Hf₅N₄ (R3̄m, no. 166); r²SCAN; magnetic moment 0.0 μB/atom
CaTeO₄ (Pbcn, no. 60); the study of doping limits (r2SCAN, against HSE06's band edges); p-type doping limit relative to the valence band maximum 1.60 eV
GdMoO4F (P21/c); r²SCAN; volume per atom 14 A^3/atom
MgMnGe (P4/nmm, no. 129); r²SCAN; max. atomic moment 3.58 μ_B; μ_0M 0.00 T; absolute DOS spin polarization at E_F 0.00 %; energy of the lowest non-ferromagnetic order relative to the ferromagnetic state -150 meV per magnetic atom; vs lab value: ordered moment = 2.9 μB (powder, for Mn, 2 K, neutron diffraction)
BeSc₂₈Zr₄N₃₂ (P4̄3m, no. 215), no spin; r²SCAN; density ρ 4.65 g/cm3; E_coh 6.57 eV atom⁻¹; DOS at the Fermi level 0.133 per eV per atom
Sr₈Mn₁₅AgSb₁₆ (Cm, no. 8); r2SCAN+rVV10; enthalpy of formation -0.6 eV atom⁻¹
Ti₃SiC₂ (101̄2) (P6₃/mmc, no. 194); r²SCAN; work function φ 3.5 eV; vs lab value: Ti3SiC2 (P63/mmc): work function = 5.07 eV
Ca₃Ag₂Zn₂P₄ (P3̄m1, no. 164); r²SCAN; density ρ 4.40 g/cm3; energy above the lowest-energy combination of other phases 42 meV per atom; E_coh 3.41 eV atom⁻¹
K₂Pb₂Te₃ (Pnma, no. 62); r2SCAN+rVV10; magnetic moment 0.0 μB/atom
ScHf2N3 (P-3m1), (10-12) surface; r²SCAN; r²SCAN adsorption energy of H -0.65 eV
Mn₇SiO₁₂ (I4₁/acd, no. 142); r2SCAN+U; density ρ 4.77 g/cm3; energy above the lowest-energy combination of other phases -27 meV per atom; vs lab value: density = 4.76 g/cm³ (braunite)
Sr₄IrZn₃ (Pmm2, no. 25); GGA-PBEsol; calculated E_g 0.0 eV
K₂GeAs₂ (010) (Ibam, no. 72); r2SCAN+rVV10; surface energy 0.3 J/m²
Li₃Mg₄Al₂ (P3̄m1, no. 164); r²SCAN; G-modulus 31 GPa; E-modulus 75 GPa
Hf2Ga (I4/mcm), (101) surface; r²SCAN; work function φ 3.7 eV
Cd4GeS6 (Cc), (100) surface; r²SCAN; surface energy 0.4 J/m²